Task: estimate the optB88-vdW result for L12 CrPt3.
Answer: atomic volume 15.1 A^3/atom
Experimentally, CrPt3 (Pm-3m) has a volume of 14.52 Å³/atom (diffraction).

Q: What does DFT (LDA) give for Pd3Au (space group Pm-3m) (lattice parameters set to Cu3Au values) (remark: doubtful)?
A: The average DOS within approximately ±0.2 eV of the Fermi level is 1.027 states/eV per atom.

Task: estimate the MACE-MPA-0 (machine-learned potential) result for VMnFe4 (space group P-6m2) (remark: without LO-TO splitting).
Answer: highest optical phonon frequency at Γ 292 1/cm

Q: What does TASK give for Li8SnO6 (space group R-3)?
A: The theoretical bandgap is 5.85 eV.

Task: estimate the DFT (PBE) result for WOsFeB2 (space group Pnnm).
Answer: max. atomic spin moment ms 1.130 μ_B

Task: estimate the RPBE result for AgNiCuBi (space group P3m1) (lattice parameters set to AgAuCuBi values).
Answer: average DOS within approximately ±0.2 eV of the Fermi level 0.479 states/eV per atom

Task: estimate the DFT (PBEsol) result for Na3AsSe4 (space group I-43m) (on the lattice of Na3PSe4).
Answer: B0 26 GPa

Task: estimate the DFT (PBE) result for Cd2ZnS2Se (space group Imm2) (remark: without LO-TO splitting).
Answer: highest optical phonon frequency at Γ 282 1/cm